Calculated properties

Measurements on NbO2 (I41/a) find an electronic permittivity of 7.2 (low-temperature phase (distorted rutile), in the basal plane, 298 K, IR reflectance oscillator fit). When α-NbO₂ (I4₁/a) is calculated with r²SCAN0, the high-frequency dielectric constant is 6.29.
When BiTeI (P3m1) is measured, the electronic permittivity is 19 (in the basal plane). We ran RPBE on BiTeI (P3m1) (remark: it relaxed far from the starting structure) and found that its high-frequency dielectric constant is 7.17.
In experiments on RbF (Fm-3m), the electronic permittivity is 1.93 (square of refractive index). We ran GGA-PBE on rock-salt RbF (Fm-3m) and found that its high-frequency dielectric constant is 2.06.
When kotoite (Mg₃(BO₃)₂) is calculated with r²SCAN+D3, the high-frequency dielectric constant is 2.75.
Measurements on CuCl (F-43m) find an electronic permittivity of 3.7. When zinc-blende CuCl (r2SCAN-optimized structure) is calculated with r²SCAN with independent particles and HSE06's gap, the high-frequency dielectric constant is 4.02.
When Na₃AlF₆ (P2₁/c) is calculated with RPBE, the high-frequency dielectric constant is 1.83.
Measurements on GaN (P63mc) find an electronic permittivity of 5.4 (wurtzite). When wurtzite GaN (P63mc) is calculated with r²SCAN+D3, the high-frequency dielectric constant is 5.39.
We ran r²SCAN on orthorhombic perovskite LaGaO₃ and found that its high-frequency dielectric constant is 4.62.